{"compound": "CdZn2S2Se", "space_group": "I-4m2, tetragonal", "system": "at p = 1 GPa", "method": "r²SCAN", "average lattice thermal conductivity at room temperature [W m⁻¹ K⁻¹]": 11.69, "lattice thermal conductivity κ⊥ (normal to c) at room temperature [W m⁻¹ K⁻¹]": 13.21, "lattice thermal conductivity (κxx + κyy + κzz)/3 at room temperature with one isotope per element [W m⁻¹ K⁻¹]": 12.23}
{"compound": "AlBN2", "space_group": "Pmc21, orthorhombic", "system": "at p = 6 GPa", "method": "PET-OMat-S (machine-learned potential)", "average lattice thermal conductivity at room temperature [W m⁻¹ K⁻¹]": 71.84, "lattice thermal conductivity (κxx + κyy + κzz)/3 at room temperature with one isotope per element [W m⁻¹ K⁻¹]": 73.01}
{"compound": "ordered Mg0.5Cd0.5O", "space_group": "R-3m, rhombohedral", "method": "PET-OMAD-S (machine-learned potential)", "average lattice thermal conductivity at room temperature [W m⁻¹ K⁻¹]": 7.645, "lattice thermal conductivity κ⊥ (normal to c) at room temperature [W m⁻¹ K⁻¹]": 7.913, "κph ∥ c at room temperature [W m⁻¹ K⁻¹]": 7.108, "lattice thermal conductivity (κxx + κyy + κzz)/3 at room temperature with one isotope per element [W m⁻¹ K⁻¹]": 7.819}
{"compound": "ordered Cd0.5Hg0.5S", "space_group": "I-42d, tetragonal", "method": "PET-OMAD-S (machine-learned potential)", "average lattice thermal conductivity at room temperature [W m⁻¹ K⁻¹]": 1.466, "lattice thermal conductivity κ⊥ (normal to c) at room temperature [W m⁻¹ K⁻¹]": 1.458, "κph ∥ c at room temperature [W m⁻¹ K⁻¹]": 1.480, "lattice thermal conductivity (κxx + κyy + κzz)/3 at room temperature with one isotope per element [W m⁻¹ K⁻¹]": 1.474}
{"compound": "ceria (CeO2)", "system": "-1.6% equibiaxial strain in (001)", "experiment": "unstrained CeO2 (Fm-3m): thermal conductivity = 11.5 W/(m K) (ceramic, 311 K, bulk density 6.20 g/cm3, not fully dense), thermal conductivity = 0.117 W/(cm K) (ceramic, 320.3 K, sintered, density 6.20 g/cm3)", "method": "PET-OMat-S (machine-learned potential)", "average lattice thermal conductivity at room temperature [W m⁻¹ K⁻¹]": 15.23, "lattice thermal conductivity κ⊥ (normal to c) at room temperature [W m⁻¹ K⁻¹]": 14.96, "κph ∥ c at room temperature [W m⁻¹ K⁻¹]": 15.77, "lattice thermal conductivity (κxx + κyy + κzz)/3 at room temperature with one isotope per element [W m⁻¹ K⁻¹]": 15.26}
{"compound": "ordered Ga0.5Al0.5N", "space_group": "R-3m, rhombohedral", "system": "uniaxial strain ∥ [11-20]: +0.8%", "method": "PET-OMat-S (machine-learned potential)", "average lattice thermal conductivity at room temperature [W m⁻¹ K⁻¹]": 12.41, "lattice thermal conductivity κ⊥ (normal to c) at room temperature [W m⁻¹ K⁻¹]": 12.68, "κph ∥ c at room temperature [W m⁻¹ K⁻¹]": 11.88, "lattice thermal conductivity (κxx + κyy + κzz)/3 at room temperature with one isotope per element [W m⁻¹ K⁻¹]": 12.47}
{"compound": "Ga7PAs4Sb2", "space_group": "R3m, rhombohedral", "method": "PET-MAD-S 1.6 (machine-learned potential)", "average lattice thermal conductivity at room temperature [W m⁻¹ K⁻¹]": 19.00, "lattice thermal conductivity κ⊥ (normal to c) at room temperature [W m⁻¹ K⁻¹]": 22.14, "κph ∥ c at room temperature [W m⁻¹ K⁻¹]": 12.71, "lattice thermal conductivity (κxx + κyy + κzz)/3 at room temperature with one isotope per element [W m⁻¹ K⁻¹]": 19.40}
{"compound": "InGaZnO4", "space_group": "R3m, rhombohedral", "system": "uniaxial strain ∥ [0001]: -1%", "method": "PET-OMAD-S+D3(BJ) (machine-learned potential)", "average lattice thermal conductivity at room temperature [W m⁻¹ K⁻¹]": 17.67, "lattice thermal conductivity κ⊥ (normal to c) at room temperature [W m⁻¹ K⁻¹]": 21.43, "κph ∥ c at room temperature [W m⁻¹ K⁻¹]": 10.15, "lattice thermal conductivity (κxx + κyy + κzz)/3 at room temperature with one isotope per element [W m⁻¹ K⁻¹]": 18.09}
{"compound": "ordered In0.25Ga0.5Al0.25As", "space_group": "Pmm2, orthorhombic", "method": "PET-MAD-S 1.6 (machine-learned potential)", "average lattice thermal conductivity at room temperature [W m⁻¹ K⁻¹]": 20.43, "lattice thermal conductivity (κxx + κyy + κzz)/3 at room temperature with one isotope per element [W m⁻¹ K⁻¹]": 20.61}
{"compound": "AgGaSe2", "space_group": "P-4m2", "system": "+1.6% uniaxial strain along [110]", "experiment": "unstrained AgGaSe2 (I-42d): thermal conductivity = 1.1 W/(m K) (single crystal, in the basal plane), thermal conductivity = 1 W/(m K) (single crystal, along c); unstrained AgGaSe2 (chalcopyrite, I-42d): thermal conductivity = 0.011 W/(cm K) (single crystal)", "method": "PET-OMat-S (machine-learned potential)", "average lattice thermal conductivity at room temperature [W m⁻¹ K⁻¹]": 2.020, "lattice thermal conductivity κ⊥ (normal to c) at room temperature [W m⁻¹ K⁻¹]": 2.267, "κph ∥ c at room temperature [W m⁻¹ K⁻¹]": 1.526, "lattice thermal conductivity (κxx + κyy + κzz)/3 at room temperature with one isotope per element [W m⁻¹ K⁻¹]": 2.032}
{"compound": "ordered Mg0.25Zn0.75O", "space_group": "P-4m2, tetragonal", "method": "r²SCAN", "average lattice thermal conductivity at room temperature [W m⁻¹ K⁻¹]": 31.65, "lattice thermal conductivity κ⊥ (normal to c) at room temperature [W m⁻¹ K⁻¹]": 34.74, "κph ∥ c at room temperature [W m⁻¹ K⁻¹]": 25.48, "lattice thermal conductivity (κxx + κyy + κzz)/3 at room temperature with one isotope per element [W m⁻¹ K⁻¹]": 34.28}
{"compound": "ordered Na0.5Li0.5CoO2", "space_group": "R-3m, rhombohedral", "system": "1/1 SL", "method": "PET-MAD-S 1.6+D3(BJ) (machine-learned potential)", "average lattice thermal conductivity at room temperature [W m⁻¹ K⁻¹]": 25.55, "lattice thermal conductivity κ⊥ (normal to c) at room temperature [W m⁻¹ K⁻¹]": 35.16, "κph ∥ c at room temperature [W m⁻¹ K⁻¹]": 6.342, "lattice thermal conductivity (κxx + κyy + κzz)/3 at room temperature with one isotope per element [W m⁻¹ K⁻¹]": 25.89}
{"compound": "MgZn2O3", "space_group": "P-3m1, trigonal", "method": "PET-OMAD-S (machine-learned potential)", "average lattice thermal conductivity at room temperature [W m⁻¹ K⁻¹]": 6.417, "lattice thermal conductivity κ⊥ (normal to c) at room temperature [W m⁻¹ K⁻¹]": 6.790, "κph ∥ c at room temperature [W m⁻¹ K⁻¹]": 5.671, "lattice thermal conductivity (κxx + κyy + κzz)/3 at room temperature with one isotope per element [W m⁻¹ K⁻¹]": 6.510}
{"compound": "ordered Ge0.25Si0.75", "space_group": "P-4m2, tetragonal", "system": "at p = 0.5 GPa", "experiment": "Ge0.25Si0.75 (alloy, amorphous): thermal conductivity = 0.76 W/(m K) (298 K, cross-plane, sputtered film), thermal conductivity = 0.76 W/(m K) (298 K, sputtered film, out-of-plane)", "method": "PET-MAD-S 1.6 (machine-learned potential)", "average lattice thermal conductivity at room temperature [W m⁻¹ K⁻¹]": 86.09, "lattice thermal conductivity κ⊥ (normal to c) at room temperature [W m⁻¹ K⁻¹]": 92.16, "κph ∥ c at room temperature [W m⁻¹ K⁻¹]": 73.94, "lattice thermal conductivity (κxx + κyy + κzz)/3 at room temperature with one isotope per element [W m⁻¹ K⁻¹]": 96.15}
{"compound": "SnO2", "space_group": "Fddd, orthorhombic", "experiment": "SnO2 (P42/mnm): thermal conductivity = 30.3 W/(m K) (ceramic, 311 K, 98% SnO2, bulk density 6.62 g/cm3), thermal conductivity = 98 W/(m K) (along c, 300 K); SnO2 (rutile, P42/mnm): thermal conductivity = 55 W/(m K) (in the basal plane)", "method": "GGA-PBEsol", "average lattice thermal conductivity at room temperature [W m⁻¹ K⁻¹]": 19.52, "lattice thermal conductivity κ⊥ (normal to c) at room temperature [W m⁻¹ K⁻¹]": 22.27, "κph ∥ c at room temperature [W m⁻¹ K⁻¹]": 14.03, "lattice thermal conductivity (κxx + κyy + κzz)/3 at room temperature with one isotope per element [W m⁻¹ K⁻¹]": 19.98}
{"compound": "Mg2Sc3AlO8", "space_group": "R-3m", "method": "PET-MAD-S 1.6 (machine-learned potential)", "average lattice thermal conductivity at room temperature [W m⁻¹ K⁻¹]": 19.45, "lattice thermal conductivity κ⊥ (normal to c) at room temperature [W m⁻¹ K⁻¹]": 19.67, "κph ∥ c at room temperature [W m⁻¹ K⁻¹]": 19.02, "lattice thermal conductivity (κxx + κyy + κzz)/3 at room temperature with one isotope per element [W m⁻¹ K⁻¹]": 19.58}
{"compound": "Zn2SiO4", "space_group": "I-42m", "system": "at 6 GPa", "method": "r²SCAN", "average lattice thermal conductivity at room temperature [W m⁻¹ K⁻¹]": 15.11, "lattice thermal conductivity κ⊥ (normal to c) at room temperature [W m⁻¹ K⁻¹]": 12.74, "κph ∥ c at room temperature [W m⁻¹ K⁻¹]": 19.85, "lattice thermal conductivity (κxx + κyy + κzz)/3 at room temperature with one isotope per element [W m⁻¹ K⁻¹]": 15.67}
{"compound": "Ga2GeS", "space_group": "I-42d", "method": "GGA-PBEsol", "remark": "doubtful: two programs disagree under PBEsol", "average lattice thermal conductivity at room temperature [W m⁻¹ K⁻¹]": 9.859, "lattice thermal conductivity κ⊥ (normal to c) at room temperature [W m⁻¹ K⁻¹]": 10.06, "lattice thermal conductivity (κxx + κyy + κzz)/3 at room temperature with one isotope per element [W m⁻¹ K⁻¹]": 10.09}
{"compound": "NaGaSe2", "space_group": "P-3m1, trigonal", "method": "r²SCAN", "remark": "doubtful: two programs disagree under PBEsol", "average lattice thermal conductivity at room temperature [W m⁻¹ K⁻¹]": 1.819, "lattice thermal conductivity κ⊥ (normal to c) at room temperature [W m⁻¹ K⁻¹]": 2.027, "lattice thermal conductivity (κxx + κyy + κzz)/3 at room temperature with one isotope per element [W m⁻¹ K⁻¹]": 1.827}
{"compound": "Hg3Se2Te", "space_group": "Imm2, orthorhombic", "method": "GGA-PBEsol", "remark": "doubtful: two programs disagree under PBEsol", "average lattice thermal conductivity at room temperature [W m⁻¹ K⁻¹]": 0.945, "lattice thermal conductivity (κxx + κyy + κzz)/3 at room temperature with one isotope per element [W m⁻¹ K⁻¹]": 0.947}
{"compound": "LiYOS", "space_group": "P4/nmm, tetragonal", "method": "r²SCAN", "average lattice thermal conductivity at room temperature [W m⁻¹ K⁻¹]": 9.862, "lattice thermal conductivity κ⊥ (normal to c) at room temperature [W m⁻¹ K⁻¹]": 13.00, "lattice thermal conductivity (κxx + κyy + κzz)/3 at room temperature with one isotope per element [W m⁻¹ K⁻¹]": 10.05}
{"compound": "SnGeSi4", "space_group": "I-4m2, tetragonal", "system": "shear strain of +3.6% between the [110] and [001] directions", "method": "r²SCAN", "remark": "doubtful: two programs disagree under PBEsol", "average lattice thermal conductivity at room temperature [W m⁻¹ K⁻¹]": 40.19, "κph ∥ c at room temperature [W m⁻¹ K⁻¹]": 27.10, "lattice thermal conductivity (κxx + κyy + κzz)/3 at room temperature with one isotope per element [W m⁻¹ K⁻¹]": 45.88}
{"compound": "delafossite LaCuO2", "space_group": "R-3m, rhombohedral", "method": "GGA-PBEsol", "average lattice thermal conductivity at room temperature [W m⁻¹ K⁻¹]": 13.70, "lattice thermal conductivity κ⊥ (normal to c) at room temperature [W m⁻¹ K⁻¹]": 12.12, "κph ∥ c at room temperature [W m⁻¹ K⁻¹]": 16.85, "lattice thermal conductivity (κxx + κyy + κzz)/3 at room temperature with one isotope per element [W m⁻¹ K⁻¹]": 13.76}
{"compound": "InGaO3", "space_group": "R3c, rhombohedral", "system": "-0.75% equibiaxial strain in (0001)", "method": "PET-MAD-S 1.6 (machine-learned potential)", "average lattice thermal conductivity at room temperature [W m⁻¹ K⁻¹]": 12.65, "lattice thermal conductivity κ⊥ (normal to c) at room temperature [W m⁻¹ K⁻¹]": 12.38, "κph ∥ c at room temperature [W m⁻¹ K⁻¹]": 13.20, "lattice thermal conductivity (κxx + κyy + κzz)/3 at room temperature with one isotope per element [W m⁻¹ K⁻¹]": 12.70}